[r²SCAN] B20 CoSi (space group P213): cohesive energy per atom = 5.18 eV atom⁻¹
[rev-vdW-DF2] La2O2Te (space group I4/mmm): E_form = -3.14 eV atom⁻¹
[an optimally tuned hybrid with spin-orbit coupling] δ-CsPbI3, after r2SCAN+rVV10 structural relaxation: computed band gap = 3.36 eV
[PBE+D3] Tl (space group P63/mmc): isotropic modulus of rigidity = 7.64 GPa, isotropic Young's modulus = 21.3 GPa, isotropic Poisson's ratio = 0.392, C11 = 39.9 GPa, C12 = 30.2 GPa, C13 = 25.5 GPa; vs experiment: shear modulus = 2.67 GPa, Young's modulus = 8.1 GPa (hexagonal), Poisson's ratio = 0.45 (polycrystal, 295 K), C11 = 41.9 GPa (hexagonal, single crystal, 298 K), C12 = 35.4 GPa (single crystal, 300 K), C13 = 29 GPa (single crystal, 300 K)
[r2SCANh] O'3-NaNiO2 (space group C2/m): bulk modulus = 134 GPa; vs experiment: bulk modulus = 119.6 GPa (monoclinic Jahn-Teller distorted layered, 290 K, high-pressure neutron powder diffraction)
[DD-r2SCANH with spin-orbit coupling] BiTeCl (space group P63mc), after r2SCAN+rVV10 structural relaxation: computed minimum direct energy gap = 1.03 eV; vs experiment: band gap = 0.77 eV (an absorption edge that doping may raise slightly, at 5 K, by infrared transmission, on thin flakes)
[LAK] Ba2YCu4O8 (space group Cmmm): unit cell dimension a = 3.906 Å, unit cell dimension b = 27.531 Å, c-axis lattice parameter = 3.902 Å; vs experiment: a = 3.842, c = 27.235 Å (orthorhombic Y124, Ammm, ceramic, Ammm setting, X-ray diffraction, on the paper's own axes)
[RPBE] full-Heusler Ni2HfSn (space group Fm-3m): volume per atom = 15.9 A^3/atom; vs experiment: volume = 15.19 Å³/atom (diffraction)
[BEEF-vdW] rocksalt KF: bulk modulus = 27 GPa; vs experiment: bulk modulus = 31.6 GPa (NaCl structure, 298 K, from single-crystal elastic constants)
[r2SCAN0] Ag3CuS2 (space group I41/amd): computed minimum direct energy gap = 1.92 eV; vs experiment: optical gap = 1.05 eV (jalpaite, I41/amd, optical reflectance)
[optB88-vdW] PbVO3Cl (space group Pnma): computed minimum direct energy gap = 2.17 eV; vs experiment: band gap = 2.25 eV (powder, diffuse reflectance)
[r²SCAN] KSb (space group P21/c): volume per atom = 38.6 A^3/atom; vs experiment: volume = 37.39 Å³/atom (diffraction)
[HSE06] rhombohedral CsGeBr3 (space group R3m): volume per atom = 37.9 A^3/atom
[vdW-DF3-opt2] Ag3PO4 (space group P-43n): unit cell dimension a = 6.023 Å; vs experiment: a = 6.013 Å
[revPBE+D3] pyrochlore Nd2Zr2O7: maximum Gamma-point phonon wavenumber with the LO-TO correction = 741 cm⁻¹
[HSE06+D3] KAg2SbS4 (space group I-42m): computed minimum direct energy gap = 2.15 eV
[PBE0] YbAl2 (space group Fd-3m): unit cell dimension a = 7.964 Å; vs experiment: a = 7.884 Å (powder XRD)
[optB88-vdW] cubic ZrW2O8 (space group P213): volume per atom = 18.0 A^3/atom; vs experiment: volume = 17.44 Å³/atom (diffraction)
[PBE] tetragonal ZrO2: unit cell dimension a = 3.621 Å, c-axis lattice parameter = 5.283 Å; vs experiment: a = 3.599, c = 5.159 Å (powder X-ray diffraction)
[PBE0] C15 ZrV2 (space group Fd-3m): spin contribution to the V magnetic moment = 1.98 μ_B
[r2SCAN+D4] Tl2TeI6 (space group P21/c): computed minimum direct energy gap = 1.89 eV; vs experiment: optical gap = 1.47 eV (optical)
[revPBE+D3] Bi2Mo2O9 (space group P21/c) (remark: D3 may have made this false; of the electrons alone, at long wavelengths): refr. index = 2.31, birefringence Δn = 0.0524
[PBEsol] NaAsS2 (space group P21/c): E_form = -0.60 eV atom⁻¹
[PET-MAD (a learned potential that was trained on r2SCAN), at its own relaxed structure and not DFT's] LiOH (space group P4/nmm): E_form = -1.65 eV atom⁻¹; vs experiment: formation enthalpy = -484.9 kJ/mol (tetragonal, 298 K)